LaTh (Pm-3m) by r2SCAN+SOC => density of electronic states g(E) within roughly 0.2 eV on either side of the Fermi level 2.110 states/eV per atom, Fermi-surface average of vF 3.294 10⁵ m/s
Sc2CaSi2O8 (P-3c1), -0.8% biaxial strain in the (0001) plane by DFT (PBE) => cell parameter a 5.327 Å, unit-cell edge length c 15.60 Å, theoretical density 2.721 g/cm³, mean NN distance 1.745 Å, shortest Ca–X distance (X in the first shell) 2.425 Å, maximum distance from Ca to its first-shell neighbors 2.425 Å
GaSi2VO8 (I-4m2) by SevenNet-l3i5 (machine-learned potential) (remark: without LO-TO splitting) => highest phonon wavenumber at q = 0 (without LO–TO splitting) 953 cm⁻¹
zinc-blende SiC by DFT (PBEsol) => relative energy vs. the P63mc polymorph 1.19 meV/atom
KCs3BrICl2 (P4/mmm) by DFT-LDA => cell volume per atom 40 Å³/atom
Mn4InLiO10 (Pm) by PBE+U => formation energy from the elements -1.6 eV/atom
LiNa3Cl4 (P-43m) by PET-OMAD-S (machine-learned potential) => VRH shear modulus G 3.16 GPa, E_Hill 8.99 GPa, elastic tensor component C11 21.12 GPa, elastic tensor component C12 17.73 GPa, elastic tensor component C44 4.80 GPa
InS, sheet, -0.5% biaxial strain in its plane by rSCAN => effective mass of electrons 0.38 m0
TaHfB2 (P4/mmm) by DFT (PBEsol) => cell volume per atom 13 Å³/atom
zinc-blende GaN (F-43m) by HSE06@PBE => calculated Eg (direct) 3.030 eV [measured: band gap = 3.3 eV (zincblende, extrapolated to 0 K)]
V3GeSe8, 2D slab, +1.2% biaxial strain in its plane by DFT-LDA => highest spin magnetic moment among all atomic sites 0.010 μB
RuTiSr2O6 (I4/m), +1% biaxial strain in the (001) plane by DFT (PBE) => magnetization M 0.2 Bohr magnetons per atom
alpha-quartz SiO2 by r2SCAN meta-GGA => calculated Eg (direct) 6.667 eV [measured: SiO2 (P42/mnm): optical gap = 8.75 eV (single crystal, 290 K, optical absorption threshold)]
Zn4Te3Se (Pm-3m) by SevenNet-0 (machine-learned potential) => vL (polycrystal) 3.517 km s⁻¹, vt (polycrystal) 1.765 km s⁻¹, elastic Debye temperature θD 207.9 K
MgZnTe2 (P-4m2) by DFT-LDA => cell volume per atom 30 Å³/atom
GeSc4Te7 (P-3m1), +1.6% biaxial strain in the (0001) plane, other dimensions held by rev-vdW-DF2 => effective mass of electrons 0.65 m0
cubic TiSrO3 by optB88-vdW => calculated Eg (direct) 2.219 eV [measured: smallest direct gap = 3.74 eV (photoelectrolysis quantum efficiency)]
Ge2Cr2O5 (P-3m1) by PBE+U => magnetization M 0.6 Bohr magnetons per atom
NiCoMn2Ge2 (P-6m2), -1.5% biaxial strain in the (0001) plane by DFT (PBEsol) => cell parameter a 3.965 Å, unit-cell edge length c 5.143 Å, theoretical density 8.839 g/cm³, mean NN distance 2.377 Å, shortest Mn–X distance (X in the first shell) 2.552 Å, maximum distance from Mn to its first-shell neighbors 2.630 Å
NbTaO4 (Cmmm) by DFT (PBEsol) => cell volume per atom 12 Å³/atom
HfSSe (P3m1) by rev-vdW-DF2 => lowest optical phonon frequency at Γ (imaginary shown as negative) 106.8 cm⁻¹
AlGa2InP4 (P-4m2), +4.5% uniaxial strain along [001] by DFT (PBEsol) (remark: doubtful) => low-frequency dielectric constant 13
PbSnSTe (R3m), +1.2% biaxial strain in the (0001) plane by HSE06@PBE => calculated Eg (direct) 0.224 eV
AgYSTe (Pmm2) by WC => cell volume per atom 25 Å³/atom